Computed values

Compound	Space group	System	Theory	Remark	Result	experimental value
Ge5Si3	P3m1	-1.6% uniaxial strain along [11-20]	PBEsol	-	V/N 21.6 Å3/atom	-
InAl4GaN6	P3m1	-	PBEsol	doubtful: it includes the strain energy of another functional's geometry	ΔH_f -1.05 eV/atom	-
ordered PbTe0.5S0.5	P-4m2	-	PBEsol	without LO-TO splitting	maximum zone-center phonon frequency (no LO-TO splitting) 177 1/cm	-
CaCu5-type LaNi5	-	-	PBEsol	-	electronic DOS in a window of about ±0.2 eV centered on the Fermi energy 0.989 states/eV per atom; spin polarisation of the electronic states near the Fermi level -28.96 %; largest atomic spin magnetic moment 0.359 μ_B	-
Ba3C	P6_3/mcm	-	PBE+D3(BJ)	-	ΔH_f 0.35 eV/atom	-
Li2HfF6	P-31m	-	r2SCAN	doubtful	hole eff. mass (directional harmonic avg.) 2.159 m0	-
Na2AlBC2	P-6m2	at 4 GPa	PBEsol	-	V/N 11.9 Å3/atom	-
Fe2CoPd	P4/mmm	-1% biaxial strain in the (001) plane	PBEsol	-	(001) out-of-plane strain 1.304 %	-
Cs3BrI2	I4/mmm	-2.25% (001) biaxial strain	r2SCAN	-	E_strained − E_unstrained 5.376 meV/atom; mean in-plane stress (negative in compression) -0.721 GPa	-
zinc-blende ZnS	F-43m	-	PBE	without LO-TO splitting	maximum zone-center phonon frequency (no LO-TO splitting) 261 1/cm	highest zone-centre phonon = 277.5 cm⁻¹ (16 K, Raman scattering)
SrSnO3	Imma	-	rigid-ion Morse (force field)	-	V/N 13.4 Å3/atom	SrSnO3 (Pnma): volume = 13.07 Å³/atom (diffraction)
MoCo2Al	Fm-3m	-	SevenNet-l3i5 (machine-learned potential)	-	V/N 12.7 Å3/atom	-
ordered ScIn0.5Al0.5O3	R3	-	WC	-	computed min. direct gap 3.896 eV	-
ordered In0.5Al0.5Sb	P3m1	under uniaxial strain of +1% in the [11-20] direction	r2SCAN	without LO-TO splitting	maximum zone-center phonon frequency (no LO-TO splitting) 308 1/cm	-
CdSnP2	I-42d	on the lattice of ZnSnP2	PBEsol	-	frequency of the lowest Γ-point optical mode (negative values denote imaginary frequencies) 27.04 1/cm	-
YSc6InN8	C2/m	-	SevenNet-0 (machine-learned potential)	-	bulk elastic modulus 194 GPa	-
PbSb2O6	R-3m	at p = 4.5 GPa	r2SCAN	-	electron effective mass m* 2.80 m0	-
Al2NAs	P-4m2	-	PBEsol	-	ΔH_f -0.61 eV/atom	-
BiAlO3	R3m	-	PBE	-	ΔH_f -2.08 eV/atom	-
In2GaAl3N6	P3m1	-	PET-OMat-S (machine-learned potential)	-	C44 74.61 GPa; ν_VRH 0.266; empirical Vickers hardness estimate 13.16 GPa; speed of sound (longitudinal, polycrystalline) 7.302 km/s; speed of sound (shear waves, polycrystal) 4.125 km/s; Debye temperature from elastic constants 587.9 K	-
Au2Se3	Fdd2	-	PBEsol	-	V/N 22.7 Å3/atom	-
GeHf2O6	C222	-	MACE-MPA-0 (machine-learned potential)	without LO-TO splitting	maximum zone-center phonon frequency (no LO-TO splitting) 894 1/cm	-
ordered ZnSn0.5Si0.5O3	P2_1/c	-	SevenNet-0 (machine-learned potential)	-	V/N 9.9 Å3/atom	-
KInTe2	I4/mcm	-	PBE	-	electron effective mass m* 0.30 m0	-
Ba3Zn2As4	C2/m	-	PET-OMat-S (machine-learned potential)	-	V/N 28.9 Å3/atom	volume = 28.08 Å³/atom (296 K, diffraction)
SmCo2Al3	P6/mmm	+1.5% (0001) biaxial strain	WC	-	net spin moment 1.02 Bohr magnetons per atom	-
ordered In0.5Al0.5P0.5As0.5	R3m	-	PBEsol	without LO-TO splitting	maximum zone-center phonon frequency (no LO-TO splitting) 377 1/cm	-
ordered Cd0.75Zn0.25S0.25Se0.75	Pm	+0.8% (001) biaxial strain	revPBE	-	computed min. direct gap 0.704 eV	-
La2CoCuSb4	P-4m2	+1.5% biaxial strain in the (001) plane	WC	-	electronic DOS in a window of about ±0.2 eV centered on the Fermi energy 0.668 states/eV per atom; spin polarisation of the electronic states near the Fermi level -36.13 %	-
Ti2TaNbAl12	Pmmm	+1% uniaxial strain along [100]	r2SCAN	-	d_max from Al to its first coordination shell 2.893 Å; mean transverse strain ε_trans -0.238 %	-
In2GaAsSb2	P3m1	-	optB88-vdW	-	bulk elastic modulus 41 GPa	-
SbTiO3	R3m	-	r2SCAN	-	net spin moment 0.20 Bohr magnetons per atom	-